First-principles data

BaZnSi (space group P63/mmc)
functional: r2SCAN meta-GGA
density: 4.75 g/cm³
energy above competing phases: -30 meV/atom
cohesive energy: 3.19 eV/atom
states at Fermi level: 0.21 per eV per atom

Ir2Sb2TeS (space group P21)
functional: r2SCAN+rVV10
net moment: 0.00 μB/atom

NaCaSn3GeAs4 (space group Pm)
functional: r2SCAN+rVV10
net moment: 0.00 μB/atom

YPd4AgHg (space group I-4m2), (101) surface
functional: r2SCAN meta-GGA
surface energy: 1.16 J/m2

ZnRe2N4 (space group P63/mmc)
functional: r2SCAN meta-GGA
bulk modulus: 216 GPa

(10-12) Fe₃Ni₂Si₃ surface (space group P6₃/mcm, No. 193)
functional: r2SCAN meta-GGA
adsorption energy of whole H2O in r2SCAN: -0.44 eV

(001) dimolybdenum nitride surface (space group Cmcm, No. 63)
functional: r2SCAN meta-GGA
work function: 5.53 eV
lab value: Mo2N (phase not stated): work function 5.33 eV

Li₂PbCdTe₄ (space group Pmn2₁, No. 31)
functional: r2SCAN+rVV10
volume: 33.2 Å³/atom

YMoSbO₆ (space group P-42₁m, No. 113)
functional: r2SCAN+U+rVV10
calculated band gap: 2.95 eV

(100) KBeN surface (space group Cmce, No. 64)
functional: r2SCAN meta-GGA
work function: 1.74 eV

Th₂MnIr₂ (space group Immm, No. 71)
functional: r2SCAN meta-GGA
largest atomic moment: 3.73 μB
magnetisation: 0.00 T
size of the spin polarisation at Fermi level: 0.00 %
lead of parallel spins over the best other order: -117 meV per magnetic atom

Pd₂AlBi (space group P4/nmm, No. 129)
functional: r2SCAN meta-GGA
net moment: 0.00 μB/atom

CsPt2Sn (space group P63/mmc), (0001) surface, another cut
functional: r2SCAN meta-GGA
surface energy: 0.51 J/m2

V₃(BO₃)₂ (space group P-31c, No. 163)
functional: HSE06 hybrid DFT
calculated band gap: 3.55 eV

CaFe2O4-type BaLa₂O₄
functional: r2SCAN meta-GGA
depth of the self-trapped hole's level: 1.20 eV
hole self-trapping energy: 0.45 eV

(10-10) Al₃BC surface (space group P6₃/mmc, No. 194)
functional: r2SCAN meta-GGA
surface energy: 1.78 J/m2

KSnCl3 (space group Pnma)
functional: r2SCAN+rVV10
net moment: 0.00 μB/atom

Mn₃Pd₆Bi (space group P2₁/m, No. 11)
functional: r2SCAN meta-GGA
volume: 15.9 Å³/atom

La2AlRhO6 (space group P21/m), (121) surface
functional: r2SCAN meta-GGA
ionization energy: 5.07 eV

KInSe (space group P6₃mc, No. 186)
functional: r2SCAN+rVV10
net moment: 0.00 μB/atom

(001) Ta₁₂W₄InSe₇ surface (space group P4mm, No. 99), slab: large
functional: RPBE
remark: relaxed again to a c axis 8% longer than its try's
adsorption energy of H by RPBE: 0.11 eV
adsorption energy of N by RPBE: -1.40 eV
adsorption energy of H less that of N by RPBE: 1.51 eV

barium thorium oxide (space group R-3, No. 148)
functional: r2SCAN+rVV10
volume: 19.2 Å³/atom
lab value: BaThO3 (Pm-3m): volume 17.98 Å³/atom (diffraction)

K₃TeF (space group Pm-3m, No. 221)
functional: HSE06 hybrid DFT
calculated band gap: 3.48 eV

MgZn₂Be₃Te₆ (space group I-42d, No. 122), carriers: holes
functional: HSE06 with spin-orbit coupling where it matters, averaged at 300 K, over all directions
mean hole mass in HSE06: 0.48 mₑ

iridium(VI) oxide (space group R-3c, No. 167)
functional: r2SCAN meta-GGA
energy of formation: -0.61 eV/atom

Sr6Pb7Mn13O39 (space group P1)
functional: HSE06 hybrid DFT
calculated band gap: 0.96 eV

Ca2Fe2N3 (space group C2/m)
functional: r2SCAN meta-GGA
energy of formation: -0.73 eV/atom

Mo3Ge2Si4 (space group Fmmm)
functional: r2SCAN meta-GGA
bulk modulus: 204 GPa

CuGaTeS (space group Cc, No. 9), P dopant on a S site (P_S)
functional: derived from HSE06 and from a hydrogen-like model (on r2SCAN's band mass)
distance of the dopant's acceptor level from the nearer band edge: 0.04 eV

Mo₂SbS₂ (space group P2₁/m, No. 11)
functional: r2SCAN meta-GGA
net moment: 0.00 μB/atom

CsTa16C8P4Se8 (space group P-6m2)
functional: r2SCAN meta-GGA
bulk modulus: 61 GPa

SrBi₂O₄ (space group P2₁/m, No. 11)
functional: r2SCAN+rVV10
net moment: 0.00 μB/atom